Simulation summary

Task: estimate the r²SCAN result for wurtzite boron nitride (+2% biaxial strain in the (0001) plane).
Answer: static dielectric constant 7.1
Experiment gives unstrained BN (phase not stated) a static permittivity of 7.1.

Task: estimate the PBE result for orthorhombic Sn8Fe3La4 (No. 25).
Answer: lattice parameter along the a axis 4.668 Å, lattice constant b 4.700 Å and cell parameter along the c axis 17.52 Å

Q: What does PBE+U give for orthorhombic Cd4Fe6SbO12 (No. 42)?
A: The average volume per atom is 18.1 Å3/atom.

Q: What does PBE give for rhombohedral ordered ZnSn0.5Ge0.5O3 (No. 146) (at 12 GPa)?
A: The lattice parameter along the a axis is 5.130 Å, the cell parameter along the c axis is 13.60 Å, the density ρ is 6.721 g cm⁻³, the mean NN distance is 1.939 Å, the minimum distance from O to its nearest neighbors is 1.880 Å and the distance from O to its farthest first-shell neighbor is 2.223 Å.

Q: What does HSE06@PBE give for TlI (Fm-3m)?
A: The calculated VBM–CBM gap is 2.74 eV.
When TlI (Cmcm) is measured, the band gap is 2.8 eV.

Q: What does LDA give for tetragonal CdCuPb2O4 (No. 123)?
A: The formation energy is -0.84 eV/atom.

Q: What does r²SCAN give for 4H-gallium(II) selenide (+1% uniaxial strain along [11-20])?
A: The hole effective mass mh* harmonically averaged over directions is 0.303 m₀.
Experimentally, GaSe (P63mc) has a hole mass of 1.17 m_e (film, 3 layers, in the basal plane, room-temperature ARPES).

Q: What does PBE give for a sheet of tin(II) selenide (+1.5% biaxial strain in its plane)?
A: The strain energy per atom is 2.636 meV per atom and the mean normal membrane stress (tension positive) is 0.669 N/m.

Task: estimate the PBEsol result for orthorhombic MnNbB2 (No. 38) (spins ferromagnetic).
Answer: density of states within about 0.4 eV of the Fermi energy 0.506 states/eV per atom, spin polarization P close to the Fermi level 30.07 % and max. atomic spin moment ms 1.935 μ_B

Q: What does PBEsol give for tetragonal Pd6PtCo7 (No. 123) (at 12 GPa)?
A: The density of states within about 0.4 eV of the Fermi energy is 1.170 states/eV per atom, the spin polarization P close to the Fermi level is -67.44 % and the max. atomic spin moment ms is 1.811 μ_B.

Task: estimate the GFN1-xTB (tight binding) result for trigonal ordered In0.5Ga0.5N (No. 156) (-0.75% biaxial strain in the (0001) plane) (remark: without LO-TO splitting).
Answer: ω_max(Γ) 470 1/cm

Q: What does LDA give for pyrochlore lanthanum dititanate (+1.5% uniaxial strain along [110])?
A: The strain energy per atom is 2.238 meV per atom and the uniaxial stress (+ tensile, − compressive) is 3.794 GPa.

Q: What does r2SCAN+D3(BJ) give for monoclinic Se3Cl2 (No. 14) (-2.4% uniaxial strain along [100])?
A: The effective mass of electrons is 0.82 m₀.

Task: estimate the PBEsol result for cubic La3BePS4 (No. 215) (+1.2% biaxial strain in the (111) plane).
Answer: average volume per atom 25.2 Å3/atom

Q: What does HSE06@PBE give for a sheet of BiSbSe3?
A: The ionization potential (IP) is 5.92 eV.

Task: estimate the PBEsol result for stannite copper zinc tin sulfide (+1.5% shear strain between [110] and [001]).
Answer: strain energy per atom 0.569 meV per atom and stress in shear 0.631 GPa

Q: What does PBEsol give for KMoS2 (P-1) (+1% uniaxial strain along [100])?
A: The calculated VBM–CBM gap is 0.84 eV.

Q: What does PBE give for LiInFe4O8 (F-43m) (remark: not the ground state; doubtful)?
A: The net magnetic moment μ is 1.23 μB/atom.

Q: What does LDA give for orthorhombic ordered Mg0.6Cd0.4O (No. 71) (+3% biaxial strain in the (001) plane, other dimensions held)?
A: The calculated VBM–CBM gap is 1.13 eV.

Task: estimate the rev-vdW-DF2 result for Na6Sn2S7 (C2/c) (remark: doubtful: the k-points may have missed a band edge, or a crossing of bands).
Answer: calculated VBM–CBM gap 1.96 eV

Q: What does revTPSS give for cubic ordered FeHg0.5Cd0.5 (No. 225) (remark: not the ground state)?
A: The net magnetic moment μ is 0.00 μB/atom.

Task: estimate the LDA result for monoclinic ZnNS3 (No. 12).
Answer: formation energy -0.09 eV/atom

Task: estimate the PBE result for cubic lanthanum orthoferrite (at 2.5 GPa) (remark: doubtful).
Answer: max. atomic spin moment ms 2.663 μ_B
Measurements on LaFeO3 (Pnma) at ambient pressure find an ordered moment of 4.6 μB (for Fe).

Task: estimate the SevenNet-0 (machine-learned potential) result for tetragonal ordered Zr0.5Ti0.5N (No. 123).
Answer: C44 75.58 GPa, VRH Poisson's ratio 0.314, polycrystalline longitudinal sound velocity 8.232 km s⁻¹, polycrystalline shear wave velocity 4.289 km s⁻¹ and θD^el 640.5 K